{"compound": "Ga2GeO5", "space_group": "Pnma", "method": "DFT-r2SCAN", "calculated min. direct gap [eV]": 3.24}
{"compound": "YSbSe(110) surface", "space_group": "P4/nmm, No. 129", "method": "r²SCAN+D4", "vacuum work function [eV]": 4.23}
{"compound": "ScAlTiO5", "space_group": "Cc, No. 9", "method": "DFT-r2SCAN", "mass density [g/cm3]": 4.02, "energy above the lowest-energy combination of other phases [meV atom⁻¹]": 41, "cohesive energy Ec [eV/atom]": 6.76}
{"compound": "Bi2ZnFeTe5", "space_group": "P-1, No. 2", "method": "r²SCAN+rVV10", "average volume per atom [Å^3/atom]": 31.6}
{"compound": "Ga5As4P", "space_group": "P-4m2", "method": "r²SCAN+rVV10", "calculated band gap [eV]": 1.13, "observed": "Ga5As4P (alloy, F-43m): band gap 1.62 eV (300 K)"}
{"compound": "Co3AlTiO8(10-11) surface", "space_group": "R-3m, No. 166", "system": "NM calculation", "method": "DFT-r2SCAN", "remark": "may be polar", "surface formation energy [J/m²]": 1.62}
{"compound": "W3Fe7Si2", "space_group": "P3m1, No. 156", "method": "DFT-r2SCAN", "shear modulus [GPa]": 122, "Young's modulus E [GPa]": 309}
{"compound": "NbMn2", "space_group": "Fd-3m, No. 227", "system": "double counting: fixed, bands: r2scan, kelvin: 600", "method": "r²SCAN+DMFT at 600 K with a fixed double counting", "DMFT magnetic-ion character of the band-edge states (lesser of the two edge values, 0 if there is no gap or a broad band defines it) [%]": 0.00}